Computed values

triclinic Rb3TlCu2Nb2O2Te6 (P-1), antimony dopant on a tellurium site
functional: the study of a defect (r2SCAN, against HSE06's band edges, with one trapped carrier's self-interaction removed)
dopant's formation energy in mid-gap: 1.42 eV

monoclinic SrFeO4 (P2_1/c)
functional: r2SCANh
volume: 14 Å³ per atom

orthorhombic Ca5Pb2O8 (011) (Immm)
functional: r2SCAN
surface energy: 0.9 J/m²

trigonal Sc2Ga4O9 (P-3c1)
functional: HSE06
formation energy: -2.5 eV per atom

orthorhombic Mg3V2O8 (Cmce)
functional: r2SCAN+rVV10
shear modulus: 72 GPa
Young's modulus: 180 GPa

Mg2Ir2Zn (Immm), (100) surface
functional: r2SCAN
remark: on (100), C next to Mg, H to Ir and Mg
barrier to splitting gaseous CH4 in r2SCAN: 1.15 eV
barrier to splitting adsorbed CH4 in r2SCAN: 1.27 eV
transition-state energy for splitting CH4 in r2SCAN: 1.15 eV

H2SiCO (P4/m)
functional: r2SCAN+rVV10
volume: 10 Å³ per atom

trigonal Zr4P2Te3 (P-3m1)
functional: r2SCAN+rVV10
shear modulus: 31 GPa
Young's modulus: 79 GPa

orthorhombic ordered Mg0.5Cd0.5O (Pna2_1)
functional: r2SCAN
density: 5.06 g/cm³
energy above competing phases: 92 meV/atom
cohesive energy: 4.14 eV/atom

4H-ZnS
functional: r2SCAN
volume: 20 Å³ per atom
measured: volume = 19.81 Å³/atom (4-layer polytype, diffraction)

Sr3Ca3Sc2Ir2O12 (R32), (10-10) surface
functional: r2SCAN
surface energy: 1.4 J/m²

trigonal Rb4Y2CdHfO8 (0001) (P312)
functional: r2SCAN+rVV10
semilocal ionisation energy: 1.53 eV
semilocal electron affinity: -2.22 eV

monoclinic Zn5Si28P4 (P2/m)
functional: r2SCAN+rVV10
mean surface energy of the equilibrium shape: 0.46 J/m²
share of the equilibrium shape on its main form of face: 78 %
flatness of the equilibrium shape: 6.44
elongation of the equilibrium shape: 1.11
formation energy of a 5 nm particle: 0.129 eV per atom

monoclinic CuV2O6 (201) (P2_1/c)
functional: r2SCAN
surface energy: 0.5 J/m²

YW2MoO8 (P2/c)
functional: r2SCAN+U
bulk modulus: 181 GPa

trigonal Hg23Se3 (P3m1)
functional: r2SCAN+rVV10
formation energy: 0.0 eV per atom